Computed values

Compound, Symmetry, Case, Method, Remark, Result, experiment
TiZn2Sn, P4/mmm, -, r²SCAN, -, resistivity from phonons at 300 K (in the basal plane) 9.392 μΩ cm; resistivity from phonons at 300 K (along c) 10.67 μΩ cm; electron-phonon coupling constant λ 0.174; electrons' mean free path at 300 K 16.79 nm, -
pyrite-type GeN2, -, at 15 GPa, HSE, -, computed smallest direct gap 5.055 eV, -
NiAs-type aluminum monophosphide, -, at 8 GPa, HSE12s, -, computed band gap 0.00 eV, AlP (F-43m) at ambient pressure: band gap 2.45 eV (300 K)
HfAu4Zn, P-1, -, r²SCAN, -, computed band gap 0.00 eV, -
HfPt2Ni, I4/mmm, -, r²SCAN, -, resistivity from phonons at 300 K (in the basal plane) 15.62 μΩ cm; resistivity from phonons at 300 K (along c) 12.12 μΩ cm; electron-phonon coupling constant λ 0.191; electrons' mean free path at 300 K 11.85 nm, -
CuGaSi2O6, R32, -, HSE, without LO-TO splitting, highest zone-center phonon 885 cm-1, -
RbMg4P2As, P4/mmm, -, HSE, -, computed smallest direct gap 2.154 eV, -
NiCuTe, F-43m, at 15 GPa, HSE, without LO-TO splitting, highest zone-center phonon 268 cm-1, -
Ag2B, P63/mmc, -, AM05, -, volume 13.8 Å³/atom, -
Z-phase TaCrN, P4/nmm, "+1.5% biaxial strain in the (001) plane, other dimensions held", HSE, -, lowest optical phonon at the zone centre (negative if imaginary) 109.2 cm⁻¹, -
NbCo4Ga, F-43m, -, PBEsol+SOC, -, density of states within about 0.2 eV of the Fermi level 1.155 states/eV per atom, -
KBrF6, R-3m, -, HSE, -, computed smallest direct gap 5.285 eV, -
ZrFeRhGa, F-43m, at 12 GPa, PET-OMAD-S (machine-learned potential), -, lowest optical phonon at the zone centre (negative if imaginary) 211.7 cm⁻¹, -
V2NbMoSi4, Pmm2, -, GGA-PBEsol, -, bulk modulus 183 GPa, -
B5P2As2Sb, R3m, -, r²SCAN, -, hole mass (harmonic mean over directions) 0.283 m_e, -
YAu, Cmcm, on the lattice of YPd, SevenNet-l3i5 (machine-learned potential), without LO-TO splitting, highest zone-center phonon 169 cm-1, -
BSi2Bi, I-42d, -, optB86b-vdW, -, computed band gap 0.00 eV, -
PbSiTe3, P-31m, -, rVV10, -, density of states within about 0.4 eV of the Fermi level 0.564 states/eV per atom; highest zone-centre vibration of the computed cell 427.0 cm⁻¹, -
Ba2Sr2AsSbI2, P2/m, -, MACE-MPA-0 (machine-learned potential), -, bulk modulus 20 GPa, -
Hg2SeTe, R3m, +1.5% biaxial strain in the (11-20) plane, GGA-PBEsol, -, "energy relative to the unstrained cell 2.972 meV/atom; mean in-plane stress, positive in tension 1.032 GPa", -
CdBe3SeTe3, R3m, at 2 GPa, GGA-PBEsol, -, lowest optical phonon at the zone centre (negative if imaginary) 35.71 cm⁻¹; mean electronic relative permittivity 7.585; long-wavelength refractive index (mean over directions) 2.754; birefringence (extraordinary less ordinary index) 0.078, -
BeCdO2, I-42d, at 3 GPa, GW (G0W0@r2SCAN), -, computed smallest direct gap 3.251 eV, -
K2PdSe2, Immm, -, optB88-vdW, -, volume 27.1 Å³/atom, -
GaAlN2, P4/nmm, at 4 GPa, r²SCAN, -, volume 8.7 Å³/atom, -
SrRu2O6, P-31m, "-4.5% biaxial strain in the (0001) plane, other dimensions held", PBE0, doubtful, computed band gap 0.86 eV, "unstrained SrRu2O6 (P-31m): band gap 0.4 eV (single crystal, 10 K, Ru L3 RIXS)"
ZnMg3SeTe2S, Pm, -, r2SCAN+D4, -, static dielectric constant 7.9, -
Y2Sc3N5, C2/m, -, GGA-PBEsol, -, shear modulus (Hill average) 142.1 GPa; Young's modulus (Hill average) 340.2 GPa; Poisson's ratio (Hill average) 0.197; longitudinal speed of sound in a polycrystal 8.592 km/s; transverse speed of sound in a polycrystal 5.276 km/s; elastic Debye temperature 747.9 K, -
4H-germanium, -, +3.6% biaxial strain in the (11-20) plane, HSE12s, -, volume 24.3 Å³/atom, unstrained Ge (Fd-3m): volume 22.63 Å³/atom (diffraction)
Ruddlesden-Popper K3Zn2F7, -, +2.4% biaxial strain in the (100) plane, optB88-vdW, -, "energy relative to the unstrained cell 6.068 meV/atom; mean in-plane stress, positive in tension 2.509 GPa", -
WRhPt, Imm2, -, r2SCAN+SOC, -, volume 14.7 Å³/atom, -
aluminium thiophosphate, I-4, -, r2SCAN+D4, -, formation energy -0.76 eV/atom, -
TiGeN2O, Cc, -, HSE, -, lowest optical phonon at the zone centre (negative if imaginary) 136.5 cm⁻¹, -